Crystal & Symmetry & Case & Functional & Remark & Result & measured \\
\hline
rhombohedral BiRbS2 & R-3m, No. 166 & - & HSE06@PBE & - & calculated minimum vertical band gap 2.433 eV & - \\
zinc blende tin carbide & - & - & DFT-PBEsol & - & lattice parameter a 5.034 angstrom; D_calc 6.806 g/cm3; mean nearest-neighbor separation 2.180 angstrom; mean Sn–neighbor distance (4 nearest neighbors) 2.180 angstrom & - \\
tetragonal C2HfTi & P4/mmm, No. 123 & - & PET-OMat-S (machine-learned potential) & without LO-TO splitting & top zone-centre optical mode 632 1/cm & - \\
β1-AlCu3 & Fm-3m, No. 225 & pressure: 20 GPa & EAM (force field) & - & average volume per atom 10 Å³ per atom & - \\
antiperovskite CMgNi3 & - & -3.6% (001) biaxial strain, out-of-plane dimension fixed & revPBE & - & calculated band gap Eg 0.0 eV & unstrained CMgNi3 (perovskite, Pm-3m): band gap = 0 eV (a metal, no gap) \\
rhombohedral BeSeTeZn & R3m, No. 160 & - & DFT-PBEsol & - & C33 127.2 GPa; C44 29.97 GPa; Poisson's ratio (Voigt–Reuss–Hill average) 0.269; polycrystalline longitudinal sound velocity 4.552 km/s; polycrystalline transverse sound velocity 2.558 km/s; Debye temperature from elastic constants 301.6 K & - \\
NiAs-type AuSn & - & (11-20) biaxial strain, ε = +3% & RPBE & - & electronic DOS in a window of about ±0.2 eV centered on the Fermi energy 0.335 states/eV per atom; avg. Fermi velocity vF 11.25 10⁵ m/s & - \\
cubic CN3Ti4 & Pm-3m, No. 221 & - & DFT-PBEsol & - & bulk elastic modulus 294 GPa & - \\
trigonal SiS2 (silicon disulfide) & P3_221, No. 154 & - & SCAN & - & effective mass of electrons 0.55 m_e & - \\
tetragonal Al3As2Sb & I-4m2, No. 119 & - & PET-OMAD-S (machine-learned potential) & - & isotropic shear modulus μ (Hill approximation) 32.39 GPa; Young's modulus (Voigt–Reuss–Hill average) 82.43 GPa; C11 109.1 GPa; C12 26.32 GPa; C13 46.33 GPa; C33 87.73 GPa & - \\
cubic AlPd2Sc & Fm-3m, No. 225 & lattice fixed to that of ScPd2Sn & vdW-DF2 & - & electronic DOS in a window of about ±0.2 eV centered on the Fermi energy 0.622 states/eV per atom; avg. Fermi velocity vF 5.657 10⁵ m/s & - \\
perovskite potassium magnesium hydride & - & [111] axis strained uniaxially by -1.5% & DFT-PBEsol & - & polycrystalline longitudinal sound velocity 6.915 km/s; polycrystalline transverse sound velocity 4.422 km/s; Debye temperature from elastic constants 625.7 K & - \\
fluorite-type AuGa2 & - & - & DFT-PBEsol & - & electron-phonon coupling constant λ 0.517; electron MFP at 300 K 11.42 nm & electron–phonon coupling constant = 0.442 (fluorite, single crystal, by McMillan's formula, from measured Tc, assuming mu* = 0.1) \\
Sc2Al5Rh & I4/mmm & - & DFT-PBEsol & - & electronic DOS in a window of about ±0.4 eV centered on the Fermi energy 0.436 states/eV per atom; isotropic shear modulus μ (Hill approximation) 73.56 GPa; Young's modulus (Voigt–Reuss–Hill average) 180.4 GPa; Γ-point frequency of the computational cell's topmost phonon branch 378.3 1/cm; alloy formation enthalpy from the Pm-3m parent compounds ScRh3 and ScAl3 -81.57 meV atom⁻¹; Poisson's ratio (Voigt–Reuss–Hill average) 0.226 & - \\
rhombohedral GeS (germanium monosulfide) & R3m, No. 160 & - & DFT-r2SCAN & doubtful: it relaxed to a cell whose proportions differ from the given one's by over 8% & average volume per atom 21 Å³ per atom & GeS (Pnma): volume = 20.48 Å³/atom (diffraction) \\
trigonal Al3NiRu2 & P-3m1, No. 164 & - & PET-OMAD-S (machine-learned potential) & - & average volume per atom 13 Å³ per atom & - \\
trigonal CTaV & P3m1, No. 156 & - & DFT-PBEsol & - & electronic DOS in a window of about ±0.2 eV centered on the Fermi energy 0.390 states/eV per atom; avg. Fermi velocity vF 2.597 10⁵ m/s; isotropic shear modulus μ (Hill approximation) 127.6 GPa; Young's modulus (Voigt–Reuss–Hill average) 327.1 GPa; C11 473.0 GPa; C12 149.9 GPa & - \\
3C-SiC & F-43m & - & DFT-r2SCAN & - & hole effective mass (harmonic mean over directions) 0.476 m_e & hole mass = 0.45 m_e (3C) \\
rock salt strontium sulfide & - & +1.5% shear deformation between [001] and [110] & DFT-PBE & - & hole effective mass (harmonic mean over directions) 0.523 m_e; elastic strain energy 0.525 meV atom⁻¹; stress in shear 0.402 GPa & - \\
ScInN2 & R3m & - & PET-OMat-S (machine-learned potential) & without LO-TO splitting & top zone-centre optical mode 565 1/cm & - \\
silver indium telluride chalcopyrite & - & - & DFT-PBEsol & - & bulk elastic modulus 45 GPa & bulk modulus = 34.01 GPa (powder) \\
hexagonal N2TiW & P-6m2, No. 187 & - & DFT-r2SCAN & - & ρ0λ within the basal plane 42.61 10⁻¹⁶ Ω m²; c-axis resistivity–mean free path product 78.35 10⁻¹⁶ Ω m² & - \\
D022 titanium trialuminide & - & pressure: 3 GPa & DFT-r2SCAN & - & intrinsic resistivity at 300 K 9 μΩ·cm & TiAl3 (I4/mmm): resistivity = 20 μΩ cm (film, approximate value) \\
B1 lead telluride & - & - & DFT-HSE06 & - & calculated band gap Eg 1.2 eV & band gap = 0.19 eV (rock salt, 4 K, earlier experiment) \\
AuCuAl2 & P3m1 & - & DFT-PBEsol & - & ρ0λ within the basal plane 10.31 10⁻¹⁶ Ω m²; c-axis resistivity–mean free path product 11.38 10⁻¹⁶ Ω m²; Poisson's ratio (Voigt–Reuss–Hill average) 0.398; polycrystalline longitudinal sound velocity 4.204 km/s; polycrystalline transverse sound velocity 1.734 km/s; Debye temperature from elastic constants 236.2 K & - \\
hexagonal lanthana & P-3m1, No. 164 & pressure: 5 GPa & PBEsol+D3(BJ) & - & average volume per atom 15 Å³ per atom & La2O3 (Ia-3) at ambient pressure: volume = 18.62 Å³/atom (diffraction) \\
laurite (ruthenium disulfide) & - & - & DFT-PBEsol & - & D_calc 6.317 g/cm3; mean nearest-neighbor separation 2.242 angstrom; lattice parameter a 5.580 angstrom; mean bond length between the Ru site and its 6 nearest neighbours 2.335 angstrom & density = 6 g/cm³ (laurite, pyrite type), a = 5.59 Å (laurite, natural crystal, X-ray diffraction) \\
orthorhombic GeNi2Si & Pmm2, No. 25 & - & MACE-MPA-0 (machine-learned potential) & doubtful & lowest optical phonon frequency at Γ (imaginary shown as negative) 117.2 1/cm & - \\
MgZnTe2 & P-4m2 & - & MS2 & - & hole effective mass (harmonic mean over directions) 0.327 m_e & - \\
orthorhombic GeSi2Sn & Pmm2, No. 25 & (001) biaxial strain, ε = +2.25% & DFT-PBEsol & - & lowest optical phonon frequency at Γ (imaginary shown as negative) 74.74 1/cm & - \\
hexagonal GeMgSc & P6_3/mmc, No. 194 & - & optB86b-vdW & - & electronic DOS in a window of about ±0.2 eV centered on the Fermi energy 0.477 states/eV per atom & - \\
cubic zirconium nitride & - & (001) biaxial strain, ε = +3.6% & DFT-PBEsol & - & intrinsic resistivity at 300 K 16 μΩ·cm & unstrained ZrN (Fm-3m): resistivity = 21.1 μΩ cm (298 K) \\